{"formula": "Li3SbS4", "sg": "I-42m", "case": "P substituting for Sb, 1 in 8", "xc": "GW (G0W0@r2SCAN)", "theoretical largest gap near EF [eV]": 4.171, "theoretical energy gap between occupied and unoccupied states [eV]": 4.171}
{"formula": "ordered Cd0.75Hg0.25Se", "sg": "Pm, monoclinic", "case": "Au substituting for Cd (site 1 of 3), 1 out of 12", "xc": "DD-RSH-CAM", "theoretical largest gap near EF [eV]": 0.558, "maximum local spin moment [Bohr magnetons]": 0.155}
{"formula": "hexagonal InGaO3", "sg": "P6_3/mmc, hexagonal", "xc": "DD-RSH-CAM", "theoretical largest gap near EF [eV]": 4.630, "theoretical energy gap between occupied and unoccupied states [eV]": 4.630, "measured": "InGaO3 (β-Ga2O3 type, C2/m): band gap = 3.3 eV (approximate)"}
{"formula": "CdHgZnS3", "sg": "Pmm2, orthorhombic", "xc": "hybrid DFT (HSE06)", "theoretical largest gap near EF [eV]": 1.698, "theoretical energy gap between occupied and unoccupied states [eV]": 1.698}
{"formula": "LuGe2TaO8", "sg": "I-4, tetragonal", "xc": "DFT-PBEsol", "theoretical largest gap near EF [eV]": 3.411, "theoretical energy gap between occupied and unoccupied states [eV]": 3.411}
{"formula": "SiO2", "sg": "C2, monoclinic", "case": "Sb substituting for Si (site 4 of 4), 5% Sb substitution", "xc": "DFT (LDA)", "theoretical largest gap near EF [eV]": 3.541, "theoretical energy gap between occupied and unoccupied states [eV]": 0.587, "measured": "undoped SiO2 (hexagonal, P3121): band gap = 8.9 eV (direct)"}
{"formula": "cubic InAs", "sg": "F-43m, cubic", "case": "Nb substituting for In, 12.5% Nb substitution", "xc": "HISS", "theoretical largest gap near EF [eV]": 0.836, "theoretical energy gap between occupied and unoccupied states [eV]": 0.836, "total spin moment ms of the cell [Bohr magnetons]": 2, "maximum local spin moment [Bohr magnetons]": 1.433, "measured": "undoped InAs (zinc blende, F-43m): band gap = 0.36 eV"}
{"formula": "RbICl", "sg": "P-1", "xc": "DD-r2SCANH", "theoretical largest gap near EF [eV]": 4.334, "theoretical energy gap between occupied and unoccupied states [eV]": 4.334}
{"formula": "Sr2SnO4", "sg": "P42/ncm", "case": "Si substituting for O (site 1 of 3), 1 in 16", "xc": "r2SCANh", "remark": "doubtful: the moment doesn't fit the electron count, so bands are partly filled on this k-mesh", "theoretical largest gap near EF [eV]": 0.364, "theoretical energy gap between occupied and unoccupied states [eV]": 0.000, "total spin moment ms of the cell [Bohr magnetons]": 1.5, "maximum local spin moment [Bohr magnetons]": 0.119, "measured": "undoped Sr2SnO4 (Cmce): optical gap = 4.6 eV (roughly, at an unstated temperature, by optical absorption)"}
{"formula": "Ba2IrO4", "sg": "P4/mmm, tetragonal", "case": "N substituting for O, 1 out of 16", "xc": "hybrid DFT (HSE06)", "remark": "not the ground state", "theoretical largest gap near EF [eV]": 1.801, "theoretical energy gap between occupied and unoccupied states [eV]": 1.801, "total spin moment ms of the cell [Bohr magnetons]": 9, "maximum local spin moment [Bohr magnetons]": 1.415, "measured": "Ba2IrO4 (I4/mmm): band gap = 0.11 eV (film, 295 K, optical absorption edge)"}
{"formula": "SrWO4", "sg": "C2/c", "xc": "TPSSh", "theoretical largest gap near EF [eV]": 5.430, "theoretical energy gap between occupied and unoccupied states [eV]": 5.430}
{"formula": "Ca2AgO6At", "sg": "R3, rhombohedral", "xc": "hybrid DFT (HSE06)", "theoretical largest gap near EF [eV]": 3.024, "theoretical energy gap between occupied and unoccupied states [eV]": 0.445}